DFT results

Calculations on LiH (lithium hydride) in P6₃/mmc, #194 with hybrid DFT (HSE06) yield a theoretical lowest direct bandgap of 4.03 eV.
With r2SCAN+rVV10, we obtain for Cs₂PdBr₆ (cesium hexabromopalladate) in I4/mmm, #139 a theoretical lowest direct bandgap of 0.77 eV.
Calculations on CNBr in Pmmn, #59 with hybrid DFT (HSE06) yield a theoretical lowest direct bandgap of 6.44 eV.
With DFT (r2SCAN), we obtain for cubic CuLaO₃ a theoretical lowest direct bandgap of 0.98 eV.
Calculations on LiSbS₂ in Fdd2, #43 with hybrid DFT (HSE06) yield a theoretical lowest direct bandgap of 0.95 eV.
With HSE06+D3, we obtain for MgSbO₂Cl in P2₁/m, #11 a theoretical lowest direct bandgap of 4.78 eV, a density of 4.58 g/cm^3 and a signed distance to the hull of all other phases (positive above) of 9 meV atom⁻¹.
Calculations on TaO₃H in Cc, #9 with r2SCAN+rVV10 yield a theoretical lowest direct bandgap of 3.55 eV.
With hybrid DFT (HSE06), we obtain for CrLa₂O₆ in C2/c, #15 a theoretical lowest direct bandgap of 3.31 eV. In experiments on CrLa2O6 (C2/c), the band gap is 2.39 eV (powder, diffuse reflectance absorption edge).
With hybrid DFT (HSE06), we obtain for TlF (thallous fluoride) in P2₁3, #198 a theoretical lowest direct bandgap of 3.76 eV.
With hybrid DFT (HSE06), we obtain for TlRbS₂ in I4/mcm, #140 a theoretical lowest direct bandgap of 2.37 eV.
With hybrid DFT (HSE06), we obtain for stibiocolumbite (NbSbO₄) a theoretical lowest direct bandgap of 3.81 eV and a theoretical band gap in the presence of spin-orbit coupling of 3.71 eV. Experiment gives NbSbO4 (Pna21) a band gap of 3.1 eV (powder).
Calculations on GaTeCl in Pca2₁, #29 with hybrid DFT (HSE06) yield a theoretical lowest direct bandgap of 3.47 eV.
Calculations on KSnAs in R3m with HSE06+D3 yield a theoretical lowest direct bandgap of 1.45 eV, a density of 4.32 g/cm^3 and a signed distance to the hull of all other phases (positive above) of 11 meV atom⁻¹.
With r2SCAN+rVV10, we obtain for InNaK₂P₂ in Ibam, #72 a theoretical lowest direct bandgap of 1.60 eV.
With hybrid DFT (HSE06), we obtain for CsCu3Te2 in P-3m1 a theoretical lowest direct bandgap of 2.03 eV.
With hybrid DFT (HSE06), we obtain for YLa₅F₁₈ in C2, #5 a theoretical lowest direct bandgap of 9.81 eV.
Calculations on Sn₂BaI₆ in P-31m, #162 with r2SCAN+rVV10 yield a theoretical lowest direct bandgap of 2.73 eV.
With hybrid DFT (HSE06), we obtain for BeAgF₃ in Cmc2₁, #36 a theoretical lowest direct bandgap of 3.88 eV.
With hybrid DFT (HSE06), we obtain for NO₂ClF₂ in P1, #1 a theoretical lowest direct bandgap of 4.27 eV.
Calculations on W₂KRb₂CsO₈ in P-3m1, #164 with DFT (r2SCAN) yield a theoretical lowest direct bandgap of 5.43 eV.
Calculations on NaLuMgCN₂F₄ in Pnma, #62 with hybrid DFT (HSE06) yield a theoretical lowest direct bandgap of 5.23 eV.
Calculations on NbSCl₃ in Cm, #8 with hybrid DFT (HSE06) yield a theoretical lowest direct bandgap of 2.29 eV.
With DFT (r2SCAN), we obtain for TiOF₂ (titanium oxydifluoride) in C2/m, #12 a theoretical lowest direct bandgap of 4.04 eV.
Calculations on Sn₂GeCl₆ in P2₁/c, #14 with r2SCAN+rVV10 yield a theoretical lowest direct bandgap of 3.39 eV.